According to BLYP, Pd3P2S8 (space group P-3m1) (remark: it relaxed far from the starting structure) has an a of 7.506 Å and a length of lattice vector c of 14.803 Å. In experiments on it, a = 6.836, c = 7.239 Å (trigonal, single crystal).
At the rVV10 level, B19 TiPt (space group Pmma, #51) shows an a of 4.669 Å, a b of 2.802 Å and a length of lattice vector c of 4.904 Å. In experiments on it, a = 4.55 Å (powder, X-ray diffraction, on the paper's own axes).
According to r²SCAN+D3, GdScO3 (space group Pnma, #62) has an a of 5.735 Å, a b of 7.911 Å and a length of lattice vector c of 5.462 Å. As measured, it has a = 5.481, c = 7.929 Å (orthorhombic perovskite, Pbnm setting, on the paper's own axes).
At the BLYP level, B20 FeSi shows an a of 4.520 Å. In the lab, FeSi (P213) shows a = 4.488 Å (cubic).
At the PBE0 level, hexagonal perovskite Ba5Nb4O15 shows an a of 5.792 Å and a length of lattice vector c of 11.812 Å. Measurements on Ba5Nb4O15 (P-3m1) find a = 5.79, c = 11.794 Å (powder XRD).
According to r²SCAN+D4, Cs2NaBiCl6 (space group Fm-3m) has an a of 10.829 Å. As measured, it has a = 10.839 Å (cubic double perovskite, single crystal, 300 K, X-ray diffraction).
At the vdW-DF2 level, BaLa2In2S7 (space group Pbam, #55) shows an a of 12.018 Å, a b of 12.892 Å and a length of lattice vector c of 4.171 Å.
According to revPBE+D3, IrSe2 (space group Pnma, #62) has an a of 20.828 Å, a b of 3.744 Å and a length of lattice vector c of 5.909 Å. Experiment gives it a = 20.94, b = 3.74, c = 5.93 Å (diffraction, on the paper's own axes).
According to BEEF-vdW, wurtzite-stannite Cu2ZnSiS4 has an a of 7.416 Å, a b of 6.520 Å and a length of lattice vector c of 6.208 Å. Experimentally, Cu2ZnSiS4 (Pmn21) has a = 7.437, b = 6.4, c = 6.139 Å (296 K, diffraction, on the paper's own axes).
At the BLYP level, A15 Nb3Au shows an a of 5.313 Å. Measurements on it find a = 5.21 Å (A15).
At the r²SCAN+rVV10 level, HfAg (space group P4/nmm, #129) shows an a of 3.410 Å and a length of lattice vector c of 6.555 Å.
At the vdW-DF-cx level, K2CuGa3Se6 (space group C2/c, #15) shows an a of 11.015 Å, a b of 11.033 Å, a length of lattice vector c of 20.833 Å and a lattice parameter β of 97.62 °.
At the revPBE+D3 level, Mg3Sb2 (space group P-3m1, #164) shows an a of 4.487 Å and a length of lattice vector c of 7.080 Å. As measured, it has a = 4.57, c = 7.23 Å (La2O3 type (D5_2)).
At the optB88-vdW level, LiInS2 (space group Pna2_1, #33) shows an a of 6.947 Å, a b of 8.075 Å and a length of lattice vector c of 6.553 Å. In experiments on it, a = 6.874, b = 8.033, c = 6.462 Å (orthorhombic wurtzite-type (beta-NaFeO2 type), Pna21 setting, X-ray diffraction, on the paper's own axes).
According to vdW-DF2, Fe3Al2Si4 (space group Cmcm, #63) has an a of 3.689 Å, a b of 12.475 Å and a length of lattice vector c of 10.312 Å. When Fe3Al2Si4 (Cmcm) is measured, a = 3.669, b = 12.385, c = 10.147 Å (293 K, diffraction, on the paper's own axes).
According to LAK, NaAsS2 (space group P2_1/c, #14) has an a of 5.846 Å, a b of 11.556 Å, a length of lattice vector c of 5.653 Å and a lattice parameter β of 90.10 °.
At the DFT (r2SCAN) level, rock-salt LiH shows an a of 4.012 Å. Experiment gives it a = 4.09 Å (cF8).
At the HSE06+D3 level, KI (space group Fm-3m, #225) shows an a of 6.908 Å. Experimentally, it has a = 7 Å.
At the optB86b-vdW level, AuCu3-type YPt3 shows an a of 4.095 Å. Measurements on YPt3 (Pm-3m) find a = 4.075 Å (ordered Cu3Au type).
At the vdW-DF3-opt2 level, clausthalite (PbSe) shows an a of 6.152 Å. Experimentally, it has a = 6.117 Å (NaCl type, 300 K).
At the SCAN level, SrMg3SiN4 (space group I41/a) shows an a of 11.490 Å and a length of lattice vector c of 13.496 Å. Experimentally, it has a = 11.495, c = 13.512 Å (293 K, diffraction).
According to vdW-DF-cx, L12 PdCu3 (space group Pm-3m) has an a of 3.669 Å. Experiment gives it a = 3.722 Å (L1_2).
According to rVV10, C40 TaSi2 has an a of 4.829 Å and a length of lattice vector c of 6.621 Å. Experimentally, it has a = 4.783, c = 6.565 Å (hexagonal).
According to DFT (LDA), anglesite (PbSO4) (space group Pnma, #62) has an a of 8.305 Å, a b of 5.300 Å and a length of lattice vector c of 6.838 Å. In the lab, it shows a = 8.48 Å (synchrotron powder XRD, on the paper's own axes).
According to r²SCAN0, BaGa2Ge2O8 (space group P2_1/c, #14) has an a of 8.753 Å, a b of 9.901 Å, a length of lattice vector c of 9.343 Å and a lattice parameter β of 90.35 °.
At the r²SCAN+D3 level, AlB2-type MnB2 shows an a of 2.995 Å and a length of lattice vector c of 2.998 Å. Measurements on it find a = 3.007, c = 3.037 Å (AlB2 type).
At the BLYP level, gray antimony (Sb) (remark: it relaxed far from the starting structure) shows an a of 4.255 Å and a length of lattice vector c of 31.653 Å. Measurements on it find a = 4.3, c = 11.24 Å (A7, hexagonal axes).
According to vdW-DF3-opt2, K2CuNbS4 (space group Fddd) has an a of 5.533 Å, a b of 12.894 Å and a length of lattice vector c of 22.698 Å. Experiment gives it a = 5.585, b = 13.132, c = 23.126 Å (diffraction, on the paper's own axes).
At the hybrid DFT (HSE06) level, cubic Laves phase LuAl2 (space group Fd-3m) shows an a of 7.748 Å. Experiment gives LuAl2 (Fd-3m) a = 7.742 Å (Cu2Mg type).
At the DFT (r2SCAN) level, KAg2SbS4 (space group I-42m, #121) shows an a of 6.857 Å and a length of lattice vector c of 8.640 Å. When it is measured, a = 6.886, c = 8.438 Å (crystal structure determination).
According to revPBE, C40 CrSi2 has an a of 4.425 Å and a length of lattice vector c of 6.387 Å. When it is measured, a = 4.42 Å (γ hP9).
According to optB88-vdW, α-Cr2O3 has an a of 4.927 Å and a length of lattice vector c of 13.771 Å. Experiment gives it a = 4.961, c = 13.599 Å.